r²SCANh run on K2W2O7 in #14 finished: volume = 14 Å³ per atom; vs lab value: volume = 14.36 Å³/atom (diffraction)
r²SCAN run on Zn2SnS4 in I-42m finished: volume = 23 Å³ per atom
r²SCAN run on HfRhGe in #62 finished: volume = 16 Å³ per atom
r²SCAN+U run on VMo2O6 in #136 finished: volume = 11 Å³ per atom
r²SCAN run on Ni2Ga in P63/mmc finished: volume = 11 Å³ per atom
r²SCANh run on triclinic La2W2O9 finished: volume = 13 Å³ per atom; vs lab value: volume = 13.37 Å³/atom (293 K, diffraction)
HSE run on Rb2FeF4 in I4/mmm finished: volume = 18 Å³ per atom
r²SCAN run on half-Heusler MnAuSn finished: volume = 21 Å³ per atom
r²SCAN run on petedunnite (CaZnSi2O6) in C2/c finished: volume = 11 Å³ per atom; vs lab value: volume = 11.18 Å³/atom (diffraction)
r²SCAN run on ε-Ti2N in #136 finished: volume = 12 Å³ per atom; vs lab value: volume = 12.37 Å³/atom (diffraction)
r²SCAN run on NaNi2O3 in P-3m1 finished: volume = 10 Å³ per atom
r²SCAN+rVV10 run on CuAsTe in #62 finished: volume = 24 Å³ per atom
r²SCAN+rVV10 run on NaBeSb in #194 finished: volume = 23 Å³ per atom; vs lab value: volume = 23.10 Å³/atom (diffraction)
r²SCAN+U+rVV10 run on TlCrO3 in Pnma finished: volume = 11 Å³ per atom
GGA-PBEsol run on RbW2O6 in Fd-3m finished: volume = 15 Å³ per atom
r²SCAN+rVV10 run on BaAuSn in #44 finished: volume = 29 Å³ per atom
r²SCANh run on NaAgGa2O4 in P-3m1 finished: volume = 11 Å³ per atom
r²SCAN run on Ca2Au7Al3 in #10 finished: volume = 20 Å³ per atom
r²SCAN run on TaWMo in #42 finished: volume = 16 Å³ per atom
r²SCAN run on LiH in #225 finished: volume = 8 Å³ per atom; vs lab value: volume = 8.16 Å³/atom (diffraction)
HSE run on Ba3P6O6N8 in #147 finished: volume = 13 Å³ per atom; vs lab value: volume = 13.03 Å³/atom (297 K, diffraction)
r²SCAN run on Sr3CuZn2 in #62 finished: volume = 31 Å³ per atom
r²SCAN run on Ta3GaC2 in #194 finished: volume = 13 Å³ per atom
HSE run on In2Ga3As3S3 in #25 finished: volume = 25 Å³ per atom